Simulation summary

Compound & Space group & System & Functional & Remark & Result \\
\hline
Tl2PbZrS4 & C2/c & - & r2SCAN & - & shear modulus 24 GPa; Young's modulus 61 GPa \\
Na12Co4C4O28P3Se & #1 & - & r2SCAN+U & the magnetic order is undecided & largest atomic moment 2.61 μB; magnetisation 0.10 T; lead of parallel spins over the best other order -10 meV per magnetic atom \\
K2NiF4-type calcium orthogermanate & - & - & r2SCAN+rVV10 & - & formation energy -2.78 eV per atom \\
AlLiGeTe4 & #82 & neutral tellurium vacancy (V_Te) & r2SCAN+rVV10 & - & change of the net moment by a vacancy 0.00 μB \\
palladium lead phosphide Pd21Pb2P6 & #225 & pH: 7 & a Pourbaix diagram (r2SCAN, with tabulated energies of ions and oxides) & - & driving force to decompose in water at pH 7 and 0 V 0.13 eV per atom; share of its atoms other than O and H that dissolve or leave as gas at pH 7 and 0 V 21 %; volume of the solids with oxygen that it turns into at pH 7 and 0 V, over its own 0.0 \\
Mg3ZnS4 & Pmn21 & no spin & r2SCAN & - & formation energy -1.48 eV per atom \\
Ti4Ge3Si & P21/m & - & a learned potential, quasi-harmonic to first order, on a structure that the potential relaxed and DFT didn't & - & mean linear thermal expansion at 300 K by a learned potential 9.5 10⁻⁶/K; mean linear thermal expansion from 300 to 1000 K by a learned potential 10.3 10⁻⁶/K; mean Grüneisen parameter at 300 K by a learned potential 1.60; thermal pressure coefficient at 300 K by a learned potential 3.79 MPa/K \\
α-copper gallium oxide & - & - & r2SCAN, without spin-orbit coupling, at 300 K & - & density-of-states mass of the electrons 0.51 mₑ; density-of-states mass of the holes 14.11 mₑ \\
Al5As3S3 & #25 & - & r2SCAN+rVV10 & - & formation energy -0.87 eV per atom \\
FeSbO4 & Cmmm & face: (0 1 0), u: Fe 1 & r2SCAN+U with 1 eV on Fe & - & overpotential of oxygen evolution 0.75 V; free energy of the step from OH to O 1.95 eV; free energy of adsorbed OH 1.98 eV \\
Li12K3RbSi4O16 & #87 & - & r2SCAN & - & shear modulus 42 GPa; Young's modulus 105 GPa \\
indium gallium antimonide InGa3Sb4 & #215 & - & r2SCAN+rVV10 & - & shear modulus 30 GPa; Young's modulus 77 GPa \\
lanthanum manganese antimonide LaMnSb3 & #57 & - & r2SCAN+rVV10 & - & formation energy -0.71 eV per atom \\
Ba-Ag-In-Sn compound BaAgInSn2 & #107 & (110)-oriented surface & r2SCAN+rVV10 & - & work function 3.39 eV \\
HfBi3Ge6O18 & #1 & - & r2SCAN & - & density 6.03 g/cm³; energy above competing phases 124 meV/atom; cohesive energy 4.92 eV/atom \\
actinium hafnium nitride AcHf2N3 & #194 & - & r2SCAN & - & bulk modulus 186 GPa \\
Ga2O3 & Pbcn & - & the study of doping limits (r2SCAN, against HSE06's band edges) & - & n-type doping limit below the conduction-band bottom -0.45 eV; p-type doping limit above the valence-band top 1.64 eV \\
Ce-Fe-Ir compound Ce2FeIr3 & #166 & - & r2SCAN & - & calculated band gap 0.00 eV \\
barium palladium germanide Ba2PdGe3 & #69 & - & PBEsol & - & formation energy -0.69 eV per atom \\
Ti3ZnN & Cmcm & - & r2SCAN & - & elongation of the equilibrium shape 1.04; flatness of the equilibrium shape 1.17; share of the equilibrium shape on its main form of face 29.5 %; mean surface energy of the equilibrium shape 2.17 J/m²; formation energy of a 5 nm particle -0.772 eV per atom; sphericity of the equilibrium shape 0.94 \\
InZr3C2 MAX phase & - & - & r2SCAN & - & net magnetic moment 0.00 μB per atom \\
Y2CuGeBi & P63/mmc & (11-28) surface & r2SCAN & - & work function 3.90 eV \\
scandium hafnium nitride Sc5HfN6 & #12 & - & r2SCAN & - & bulk modulus 225 GPa \\
niobium molybdenum boride NbMo2B4 & #71 & - & r2SCAN & - & density 7.92 g/cm³; energy above competing phases 9 meV/atom; cohesive energy 6.68 eV/atom; states at Fermi level 0.34 per eV per atom \\